DFT results

In experiments on BiB3O6 (C2), a = 7.116, b = 4.993, c = 6.508 Å (monoclinic, crystal structure from earlier work, on the paper's own axes). BLYP predicts that alpha-BiB$_{3}$O$_{6}$ (remark: it relaxed far from the starting structure) has a lattice constant a of 6.872 Å, a lattice parameter b of 5.731 Å, a lattice parameter c of 6.802 Å and an angle β between lattice vectors a and c of 104.26 °.

LDA gives K3CdB5O10 (P21/c) (remark: it relaxed far from the starting structure) a lattice constant a of 7.323 Å, a lattice parameter b of 18.386 Å, a lattice parameter c of 8.264 Å and an angle β between lattice vectors a and c of 120.21 °.

Experimentally, CrF3 (R-3c) has a = 4.98, c = 13.22 Å (trigonal). r2SCAN-L gives CrF3 (R-3c) a lattice constant a of 4.970 Å and a lattice parameter c of 13.254 Å.

Experiment gives Pd(IO3)2 (Pbca) a = 5.839, b = 6.037, c = 15.071 Å (293 K, diffraction, on the paper's own axes). LAK gives orthorhombic Pd(IO$_{3}$)$_{2}$ (Pbca) a lattice constant a of 6.032 Å, a lattice parameter b of 6.228 Å and a lattice parameter c of 15.034 Å.

As measured, CuSe3Br (Pmna) has a = 14.363, b = 4.488, c = 7.696 Å (diffraction, on the paper's own axes). revPBE+D3 predicts that orthorhombic CuSe$_{3}$Br (Pmna) has a lattice constant a of 14.302 Å, a lattice parameter b of 4.170 Å and a lattice parameter c of 7.700 Å.

Experimentally, Sr2CuO2Cl2 (I4/mmm) has a = 3.972, c = 15.613 Å (K2NiF4-type body-centred tetragonal, 300 K, neutron diffraction). r2SCANh gives tetragonal Sr$_{2}$CuO$_{2}$Cl$_{2}$ (I4/mmm) a lattice constant a of 3.956 Å and a lattice parameter c of 15.748 Å.

Measurements on Na2SiO3 (Cmc21) find a = 10.43, b = 6.02, c = 4.81 Å (diffraction, on the paper's own axes). r2SCAN+D4 predicts that orthorhombic Na$_{2}$SiO$_{3}$ (Cmc2$_{1}$) has a lattice constant a of 10.484 Å, a lattice parameter b of 6.048 Å and a lattice parameter c of 4.781 Å.

In the lab, HgIn2Se4 (I-4) shows a = 5.764, c = 11.8 Å. r2SCAN+rVV10 gives defect chalcopyrite HgIn$_{2}$Se$_{4}$ a lattice constant a of 5.877 Å and a lattice parameter c of 11.575 Å.

Measurements on KY(TeO3)2 (Pnma) find a = 13.563, b = 5.991, c = 8.56 Å (298 K, diffraction, on the paper's own axes). r2SCANh predicts that orthorhombic KY(TeO$_{3}$)$_{2}$ (Pnma) has a lattice constant a of 13.616 Å, a lattice parameter b of 5.998 Å and a lattice parameter c of 8.586 Å.

Experimentally, ZrNi5 (F-43m) has a = 6.708 Å (powder, X-ray diffraction). MS2 gives C15b ZrNi$_{5}$ a lattice constant a of 6.634 Å.

When Na5Al3F14 (P4/mnc) is measured, a = 7.014, c = 10.402 Å (diffraction). PBEsol predicts that Na5Al3F14 (P4/mnc) has a lattice constant a of 7.021 Å and a lattice parameter c of 10.449 Å.

Measurements on BiMn2O5 (Pbam) find a = 7.54, b = 8.534, c = 5.766 Å (diffraction, on the paper's own axes). HSE06+D3 gives orthorhombic bismuth manganese oxide (BiMn$_{2}$O$_{5}$) (Pbam) a lattice constant a of 7.493 Å, a lattice parameter b of 8.486 Å and a lattice parameter c of 5.699 Å.

As measured, TlMnCl3 (Pm-3m) has a = 5.02 Å (G0, cubic perovskite, 330 K). B3LYP predicts that cubic perovskite TlMnCl$_{3}$ (Pm-3m) has a lattice constant a of 5.127 Å.

Measurements on AuI (P42/ncm) find a = 4.35, c = 13.73 Å (tetragonal, powder). r²SCAN predicts that tetragonal gold iodide (AuI) (P4$_{2}$/ncm) has a lattice constant a of 4.336 Å and a lattice parameter c of 14.595 Å.

In the lab, Ru3Sn7 (Im-3m) shows a = 9.353 Å (293 K, diffraction). r2SCAN+D4 predicts that cubic Ru-Sn compound Ru$_{3}$Sn$_{7}$ (Im-3m) has a lattice constant a of 9.368 Å.

When Co2TiSn (Fm-3m) is measured, a = 6.07 Å (L2_1 full Heusler). optB86b-vdW predicts that Heusler Co$_{2}$TiSn has a lattice constant a of 6.042 Å.

r²SCAN predicts that α-LiZnPO$_{4}$ has a lattice constant a of 17.239 Å, a lattice parameter b of 9.734 Å, a lattice parameter c of 17.083 Å and an angle β between lattice vectors a and c of 111.02 °.

Experimentally, YbIn3 (Pm-3m) has a = 4.616 Å (diffraction). rev-vdW-DF2 predicts that L12 YbIn$_{3}$ has a lattice constant a of 4.613 Å.

B3LYP predicts that monoclinic osmium germanide (OsGe$_{2}$) (C2/m) has a lattice constant a of 9.098 Å, a lattice parameter b of 3.158 Å, a lattice parameter c of 7.816 Å and an angle β between lattice vectors a and c of 119.31 °.

Experimentally, Mg2Cu (Fddd) has a = 5.29, c = 18.33 Å (on the paper's own axes). vdW-DF2 gives Mg2Cu (Fddd) a lattice constant a of 5.338 Å, a lattice parameter b of 9.206 Å and a lattice parameter c of 18.495 Å.

Measurements on Tl3AsSe3 (R3m) find a = 9.8, c = 7.08 Å. PBEsol predicts that rhombohedral Tl$_{3}$AsSe$_{3}$ (R3m) has a lattice constant a of 9.778 Å and a lattice parameter c of 7.058 Å.

In experiments on LiGaO2 (Pna21), a = 5.402, b = 6.372, c = 5.007 Å (orthorhombic wurtzite-like, 300 K, Pna21 setting, on the paper's own axes). HSE06+D3 gives beta-LiGaO$_{2}$ a lattice constant a of 5.355 Å, a lattice parameter b of 6.279 Å and a lattice parameter c of 4.951 Å.

Experiment gives SrGa2S4 (Fddd) a = 12.222, b = 20.501, c = 20.843 Å (orthorhombic layered, single crystal, 293 K, Fddd setting, single-crystal XRD, on the paper's own axes). SCAN predicts that orthorhombic strontium gallium sulfide (SrGa$_{2}$S$_{4}$) (Fddd) has a lattice constant a of 12.232 Å, a lattice parameter b of 20.524 Å and a lattice parameter c of 20.900 Å.

In the lab, Er2CdS4 (Fd-3m) shows a = 11.135 Å (spinel). rVV10 gives Er$_{2}$CdS$_{4}$ spinel a lattice constant a of 11.242 Å.